DFT results

Crystal  Space group  System  Method  Remark  Result  experimental value
monoclinic SrCr2F10  C2, #5  -  PBE+U  -  highest spin moment of any atom 2.010 Bohr magnetons  -
tetragonal FePt2Ni  P4/mmm, #123  -  MACE-MPA-0 (machine-learned potential)  -  V/N 13.8 Å³ per atom  -
monoclinic Ti6AlN7  C2/m, #12  -  SevenNet-0 (machine-learned potential)  -  polycrystalline shear modulus in the Voigt-Reuss-Hill approximation 145.2 GPa; E_Hill 374.1 GPa; Voigt-Reuss-Hill Poisson ratio ν_VRH 0.288; isotropic aggregate VP 9.751 km s⁻¹; polycrystalline shear wave velocity 5.320 km s⁻¹; Debye characteristic temperature from elastic data 833.2 K  -
tetragonal Si2Sb2O  I4/mmm, #139  -  PBE  -  formation energy -0.37 eV atom⁻¹  -
orthorhombic Zr3GeO8  Cmmm, #65  -  rigid-ion Morse (force field)  without LO-TO splitting  highest phonon wavenumber at q = 0 (without LO–TO splitting) 961 1/cm  -
monoclinic RuPdNi2Ge4  Pm, #6  +1.5% biaxial strain parallel to (001), zero out-of-plane strain  PBEsol  -  N(E) within ~0.2 eV of EF 0.369 states/eV per atom; E_strain 6.839 meV/atom; avg. in-plane stress (+ = tension) 5.158 GPa  -
orthorhombic ordered Ga0.8In0.2N  Immm, #71  -  PBEsol  -  mh* (harmonic average over directions) 0.603 m_e  -
orthorhombic GaAlAsBi  Pmm2, #25  -  LDA  doubtful: it includes the strain energy of another functional's geometry  formation energy -0.08 eV atom⁻¹  -
tetragonal LuYSc2O6  P4/mmm, #123  -  PBEsol  -  mh* (harmonic average over directions) 0.633 m_e  -
Li6CuZn  P-6m2  -  PET-OMAD-S (machine-learned potential)  -  formation energy -0.01 eV atom⁻¹  -
L12 MgAg3  Pm-3m, #221  -  PBE  -  elastic stiffness coefficient c44 42.50 GPa; Voigt-Reuss-Hill Poisson ratio ν_VRH 0.343; isotropic aggregate VP 3.780 km s⁻¹; polycrystalline shear wave velocity 1.849 km s⁻¹; Debye characteristic temperature from elastic data 235.8 K  -
NiAl  P4/mmm  on the lattice of TiAl  EAM (force field)  -  compression modulus 45 GPa  unstrained NiAl (Pm-3m): bulk modulus 166 GPa
tetragonal Ta3W2Al5  P4/mmm, #123  -  MACE-MPA-0 (machine-learned potential)  -  V/N 16.2 Å³ per atom  -
trigonal InAl2P2As  P3m1, #156  -  PBEsol  -  theoretical energy band gap 1.29 eV  -
hcp Zr  -  ε = +2% along [11-20], all other strain components zero  PBE  -  frequency of the lowest Γ-point optical mode (negative values denote imaginary frequencies) 77.42 1/cm  -
monoclinic ordered Sc0.75In0.25N  C2/m, #12  (001) plane strained biaxially by +1%  LDA  -  V/N 11.4 Å³ per atom  -
trigonal RuCoNiSi6  P3m1, #156  -  PET-OMat-S (machine-learned potential)  -  polycrystalline shear modulus in the Voigt-Reuss-Hill approximation 39.41 GPa; E_Hill 108.8 GPa; elastic stiffness coefficient c11 194.1 GPa; elastic stiffness coefficient c12 117.9 GPa; elastic stiffness coefficient c13 131.3 GPa; elastic stiffness coefficient c33 220.8 GPa  -
trigonal FeCoNi  P3m1, #156  -  LDA (VWN)  -  magnetization M 1.61 μB per atom  Fe0.333Co0.333Ni0.333 (alloy, Fm-3m): saturation moment per atom 1.702 μB (5 K, SQUID magnetometry)
monoclinic PtNiGeSi  Pm, #6  -  r²SCAN+rVV10  -  theoretical energy band gap 0.00 eV  -
PbTiO3  R3m  -  HSE06  -  theoretical energy band gap 3.65 eV  -
hexagonal CaAgAs  P-62m, #189  -  r²SCAN  -  frequency of the lowest Γ-point optical mode (negative values denote imaginary frequencies) 75.93 1/cm  -
tetragonal Ge5As3  P4/mmm, #123  ordered P4/mmm structure with 58% unlike-atom pairs  WC  -  theoretical energy band gap 0.00 eV  -
orthorhombic GaAlNSb  Pmm2, #25  -  PBE  -  formation energy -0.14 eV atom⁻¹  -
Ta  Im-3m  -  PBE  -  N(E) within ~0.2 eV of EF 1.354 states/eV per atom; average electron speed at the Fermi level 5.860 10⁵ m/s; polycrystalline shear modulus in the Voigt-Reuss-Hill approximation 66.54 GPa; E_Hill 179.2 GPa; elastic stiffness coefficient c11 263.9 GPa; elastic stiffness coefficient c12 160.7 GPa  shear modulus 69.2 GPa (bcc), Young's modulus 190 GPa (wire, 0.08 mm diameter), C11 267 GPa (bcc, single crystal, 298 K), C12 157 GPa (bcc, single crystal, 300 K, adiabatic)
trigonal CoCu  P3m1, #156  (0001) plane strained biaxially by +0.5%  PBE  -  N(E) within ~0.2 eV of EF 0.727 states/eV per atom; near-EF spin polarization -53.19 %; highest spin moment of any atom 1.694 Bohr magnetons; E_strain 0.458 meV/atom; avg. in-plane stress (+ = tension) 1.859 GPa  -
rhombohedral ordered In0.25Al0.75P  R3m, #160  -  GFN1-xTB (tight binding)  -  V/N 22.7 Å³ per atom  -
CoPd  P-6m2  -  PBE  -  magnetization M 1.10 μB per atom  CoPd (Fm-3m): saturation moment per atom 1.16 μB (extrapolated to 0 K and infinite field, magnetic induction)
monoclinic AlB2N3  Cm, #8  +2% axial strain in the [001] direction  PET-OMAD-S (machine-learned potential)  -  V/N 8.7 Å³ per atom  -
tetragonal ZrZn3  I4/mmm, #139  -  PET-MAD-S 1.6 (machine-learned potential)  -  V/N 16.4 Å³ per atom  -
SrAl2SnO6  I-42m  at 2 GPa  PBEsol  -  theoretical energy band gap 0.92 eV  -
trigonal CaMn2SbBi  P3m1, #156  +1.6% axial strain in the [11-20] direction  LDA  -  theoretical energy band gap 0.00 eV  -
trigonal HgZn3S2Se2  P3m1, #156  -  LDA  -  formation energy -0.64 eV atom⁻¹  -